Q: What does DFT-PBEsol give for Ca1 Ir2 Zr2 in I4/mmm (under biaxial strain of +3% in the (001) plane)?
A: The volume is 22.5 Å³ per atom.

Task: estimate the DD-r2SCANH result for Mg1 Sb2 Sr2 in Cmc2₁.
Answer: computed band gap 1.75 eV

Task: estimate the r2SCAN+SOC result for Au1 In2 in Fm3̄m.
Answer: volume 23.4 Å³ per atom
In the lab, Au1 In2 (Fm-3m) shows a volume of 22.91 Å³/atom (diffraction).

Q: What does WC give for Pb5HgSe3Te3 in P3m1 (remark: doubtful: it includes the strain energy of another functional's geometry)?
A: The formation energy is -0.37 eV per atom.

Task: estimate the MACE-MPA-0 (machine-learned potential) result for Ta6Nb in R-3.
Answer: volume 18.3 Å³ per atom

Q: What does GFN1-xTB (tight binding) give for Ge1 Sn1 in F4̄3m (under biaxial strain of +1.5% in the (001) plane)?
A: The energy relative to the unstrained cell is 2.728 meV/atom and the mean in-plane stress, positive in tension is 1.012 GPa.

Task: estimate the DD-RSH-CAM result for Al1 Ga5 N6 in P3m1.
Answer: computed smallest direct gap 3.865 eV

Q: What does DFT-PBEsol give for lithium nitride in Pm3̄m (+1.5% strain applied along the [001] axis)?
A: The energy relative to the unstrained cell is 0.847 meV/atom and the uniaxial stress, positive in tension is 1.597 GPa.

Q: What does DFT-PBEsol give for Al2 B3 N5 in I4̄m2 (external pressure of 2 GPa)?
A: The computed band gap is 2.34 eV.

Q: What does DFT-HSE06 give for Pb2ZnS3 in C2/m?
A: The mean distance from the Zn site to its 2 nearest neighbours is 2.287 Å.

Task: estimate the DFT-r2SCAN result for delafossite PtCoO₂ (external pressure of 5 GPa).
Answer: density of states within about 0.2 eV of the Fermi level 0.127 states/eV per atom

Q: What does PBEsol+U give for F6 Hf1 Zn1 in R3̄?
A: The volume is 15.9 Å³ per atom.

Q: What does DFT-PBEsol give for Mn2FeGa in F-43m (remark: doubtful)?
A: The elastic constant C12 is 166.7 GPa, the elastic constant C44 is 133.0 GPa, the largest spin moment on one atom is 2.530 μB and the Poisson's ratio (Hill average) is 0.327.

Task: estimate the DFT-r2SCAN result for Li1 O6 Pb2 Sc1 in R3 (+1.6% strain applied along the [112̄0] axis).
Answer: volume 12.6 Å³ per atom

Task: estimate the DFT-r2SCAN result for In1 Mg4 Pd3 in P4/mmm (at the lattice parameters of Mg₄Ag₃In).
Answer: density of states within about 0.2 eV of the Fermi level 0.360 states/eV per atom

Task: estimate the DFT (LDA) result for O8 Pb6 Si1 in F4̄3m.
Answer: Poisson's ratio (Hill average) 0.277, longitudinal speed of sound in a polycrystal 3.023 km/s, transverse speed of sound in a polycrystal 1.678 km/s and elastic Debye temperature 208.9 K

Q: What does DFT (LDA) give for KVCl6 in R-3?
A: The volume is 21.9 Å³ per atom.

Q: What does DFT-r2SCAN give for HfRuIrIn in F-43m?
A: The formation energy is -0.73 eV per atom.

Q: What does DFT-HSE06 give for As1 Ca1 Sn2 in P4/mmm (at the lattice parameters of CaSn₂Sb) (remark: without LO-TO splitting)?
A: The highest zone-center phonon is 163 cm⁻¹.

Task: estimate the HISS result for delafossite ScCuO₂ in R3̄m.
Answer: computed band gap 4.28 eV
In the lab, it shows an optical gap of 3.88 eV (3-layer polytype, powder, UV-vis absorption spectra).

Task: estimate the r2SCAN+rVV10+SOC result for Ge1 Li1 Na1 Pb1 S4 in I4̄.
Answer: volume 21.7 Å³ per atom

Q: What does DFT-PBEsol give for Al2 In2 Se3 Sr2 Te5 in P1 (remark: doubtful)?
A: The mean electronic relative permittivity is 8.261 and the long-wavelength refractive index (mean over directions) is 2.874.

Task: estimate the MACE-MPA-0 (machine-learned potential) result for NiAs-type niobium monosulfide in P6₃/mmc (+1% strain applied along the [11̄00] axis).
Answer: energy relative to the unstrained cell 0.705 meV/atom and uniaxial stress, positive in tension 1.449 GPa

Q: What does DFT-r2SCAN give for La2 Mg2 N1 Sb2 in I4/mmm?
A: The formation energy is -1.17 eV per atom.

Task: estimate the DFT-PBEsol result for Ba8SiGe3O16 in Pm (remark: doubtful).
Answer: hole mass (harmonic mean over directions) 2.966 m_e

Task: estimate the AFQMC result for villiaumite (sodium fluoride).
Answer: bulk modulus 60 GPa
In experiments on it, the bulk modulus is 46.4 GPa (300 K, Birch equation fit, diamond anvil X-ray diffraction).

Task: estimate the DFT-HSE06 result for Ti4Bi2Sb5As in Amm2.
Answer: volume 21.2 Å³ per atom

Q: What does r2SCAN+rVV10 give for B4 Ga3 P7 in I4̄m2 (external pressure of 3 GPa)?
A: The volume is 14.6 Å³ per atom.

Task: estimate the DFT-PBEsol result for Ge1 Si9 in I4̄.
Answer: elastic constant C13 60.56 GPa, elastic constant C33 153.1 GPa, elastic constant C44 73.14 GPa, Poisson's ratio (Hill average) 0.228, Vickers hardness (empirical estimate) 9.187 GPa and longitudinal speed of sound in a polycrystal 8.049 km/s

Task: estimate the DFT (LDA) result for B20 cobalt monosilicide.
Answer: volume 10.3 Å³ per atom

Q: What does DFT-PBEsol give for Ir1 Ta1 in Pnma?
A: The bulk modulus is 263 GPa.

Q: What does DFT-r2SCAN give for RbPBr6 in C2/m?
A: The volume is 34.7 Å³ per atom.